## Al5NPAs3 [R3m], at 3 GPa
optPBE-vdW results
cell volume per atom: 20 Å^3/atom

## Ti4InPbN2 [#187]
PET-MAD-S 1.6 (machine-learned potential) results
cell volume per atom: 15 Å^3/atom

## Na2H16SO12 [#2], biaxial ε_∥ = +2.25%, (001) plane
r2SCAN+D3(BJ) results
cell volume per atom: 9 Å^3/atom
expt.: unstrained Na2H16SO12 (P-1): volume = 8.45 Å³/atom (293 K, diffraction)

## magnesium selenide [#160]
SevenNet-0 (machine-learned potential) results
cell volume per atom: 27 Å^3/atom

## EuCuAs [#109]
SevenNet-0 (machine-learned potential) results
cell volume per atom: 22 Å^3/atom

## VNi2Te6 [#12]
r2SCAN+D3(BJ) results
cell volume per atom: 25 Å^3/atom

## Tl3AgH4 [#44]
HSE results
cell volume per atom: 18 Å^3/atom

## CrAu2Ni [#119]
r²SCAN results
cell volume per atom: 15 Å^3/atom